Task: estimate the r2SCAN result for Ba2SrTlO [P4/mmm].
Answer: DOS within ~0.2 eV of EF 0.645 states/eV per atom, Hill shear modulus 21.10 GPa, modulus of elasticity (Hill average) 52.91 GPa, C11 58.38 GPa, C12 14.06 GPa and C13 29.57 GPa

Task: estimate the HSE06 result for Sr3ZnBi2O9 [P-3m1].
Answer: formation energy -1.72 eV per atom

Q: What does PET-OMat-S (machine-learned potential) give for bcc palladium?
A: The volume is 15.4 Å3/atom.
Measurements on Pd (Fm-3m) find a volume of 14.71 Å³/atom (diffraction).

Task: estimate the HSE06 result for Ca3Ga3Si2SbO14 [P321] (+3% biaxial strain in the (0001) plane, other dimensions held).
Answer: nearest-neighbor distance averaged over all atoms 1.838 angstrom, shortest Ga nearest-neighbour distance 1.849 angstrom and longest Ga–X distance (X = first-shell neighbor) 1.878 angstrom

Q: What does HSE06 give for IrPt6Ag3 [P3m1]?
A: The formation energy is 0.05 eV per atom.

Q: What does MACE-MPA-0 (machine-learned potential) give for Pr2O3 (praseodymium(III) oxide) [P-3m1] (-3.6% biaxial strain in the (11-20) plane)?
A: The volume is 15.5 Å3/atom.
As measured, unstrained Pr2O3 (P321) has a volume of 15.40 Å³/atom (diffraction).

Task: estimate the HSE06 result for ZnTi2Te4 [C2/m].
Answer: formation energy -0.65 eV per atom

Q: What does SOGGA11 give for W2GaC [R3m]?
A: The formation energy is -0.02 eV per atom.

Task: estimate the PBEsol result for Ba2MgSeO6 [Fm-3m] (+2.4% biaxial strain in the (001) plane, other dimensions held).
Answer: calculated band-gap energy 0.57 eV

Q: What does PET-OMat-S (machine-learned potential) give for α-ThSi2-type LaSi2 [I41/amd]?
A: The volume is 21.7 Å3/atom.

Task: estimate the r2SCAN result for CoNiGe2 [P21/m].
Answer: DOS within ~0.2 eV of EF 0.496 states/eV per atom

Task: estimate the r2SCAN result for AgCdPS4 [I-4].
Answer: calculated min. direct gap 2.891 eV

Q: What does HLE17 give for ordered Mg0.5Hg0.5MnTe2 [R3m] (remark: not the ground state)?
A: The magnetization M is 1.25 μB/atom.

Task: estimate the r2SCAN+D3(BJ) result for C7H6ClN3O4S2 [P1] (+0.5% biaxial strain in the (001) plane) (remark: doubtful).
Answer: hole effective mass (harmonic mean over directions) 5.707 m0

Q: What does vdW-DF2 give for Mg2Pb3S3Se2 [Imm2]?
A: The calculated band-gap energy is 0.74 eV.

Q: What does r2SCAN+D3(BJ) give for CrO2 (chromium dioxide) [R3m] (remark: doubtful: the gap is so narrow that the bands may be crossed or inverted)?
A: The calculated band-gap energy is 0.10 eV.

Task: estimate the MACE-MPA-0 (machine-learned potential) result for TaCoRuAl5 [Pmm2] (remark: doubtful: it relaxed to a cell whose proportions differ from the given one's by over 8%).
Answer: volume 14.4 Å3/atom

Q: What does HSE06 give for La10Ag8ZnCu [I4/mmm]?
A: The DOS within ~0.4 eV of EF is 0.782 states/eV per atom.

Task: estimate the PET-OMat-S (machine-learned potential) result for Nb5Mn4Ni [P4/mmm].
Answer: C44 52.57 GPa, isotropic Poisson ratio (VRH) 0.354, polycrystalline P-wave velocity 5.774 km/s, polycrystalline transverse sound velocity 2.747 km/s and Debye temperature (elastic) 377.1 K

Q: What does vdW-DF2 give for TaCu3 [Fm-3m]?
A: The DOS within ~0.2 eV of EF is 0.360 states/eV per atom and the Fermi velocity averaged over the Fermi surface is 4.573 10⁵ m/s.

Q: What does LDA give for SrMg6Al2 [P4/mmm] (+1.5% biaxial strain in the (001) plane, other dimensions held)?
A: The calculated band-gap energy is 0.00 eV.

Task: estimate the r2SCAN result for Hf3Fe4Sn [R-3m].
Answer: hole effective mass (harmonic mean over directions) 0.377 m0

Q: What does PBEsol give for Cr3GaC2 [P63/mmc] (+0.5% uniaxial strain along [11-20])?
A: The DOS within ~0.4 eV of EF is 0.983 states/eV per atom, the spin polarisation of the electronic states near the Fermi level is 6.89 %, the maximum local spin moment is 0.676 μ_B, the E_strained − E_unstrained is 0.206 meV per atom and the applied uniaxial stress (σ > 0 for tension) is 1.323 GPa.

Q: What does PBEsol give for VNbTaO6 [P4_2nm] (remark: not the ground state)?
A: The volume is 11.2 Å3/atom.